Ba2CuZn7 (No. 115) was studied in vdW-DF3-opt2 (remark: doubtful: it relaxed to a cell whose proportions differ from the given one's by over 8%), where its DOS near EF (about ±0.4 eV) equals 0.626 states/eV per atom.

A neutral antimony vacancy defect in InGa2AlSb4 (No. 121) (periodic cell with 32 atoms) was studied in DFT (r2SCAN), where its calculated energy gap between occupied and unoccupied states equals 0.000 eV.

Within DFT (PBEsol), a thin film exposing the (10-10) face of La6In2Sb (around 8 Å in thickness, indices relative to the ordered structure's axes, outermost In exchanged for Ga) is found to have an average nearest-neighbour interatomic distance of 3.098 angstrom, a height difference Δz between the highest and lowest atoms of 5.452 angstrom and a nearest-neighbor distance between a substituted site and the rest of the film of 2.977 angstrom.

Within PET-OMat-S (machine-learned potential), the (100) surface of FeB (Cmcm) (5.7 Å film) is found to have a surface formation energy of 3.14 J/m2.

Within Stillinger-Weber (force field), Cd3ZnSe3Te (No. 8) is found to have an incompressibility of 55 GPa.

In experiments on bulk NaOsO3 (Pnma), the band gap is 0.1 eV (extrapolated to 0 K, by optical conductivity). The (001) face of NaOsO3 (No. 62) (film 10.6 angstroms in thickness) was studied in vdW-DF, where its calculated band gap Eg equals 0.00 eV.

Within r²SCAN+rVV10, the (100) face of ScNi2P2 (No. 139) (film 7.4 angstroms in thickness) is found to have a DOS near EF (about ±0.2 eV) of 0.487 states/eV per atom.

Within hybrid DFT (HSE06), a thin film exposing the (010) face of BaZnP (around 12 Å in thickness, indices relative to the ordered structure's axes, outermost Zn exchanged for Cu) is found to have a conduction band minimum below the vacuum level of 2.01 eV.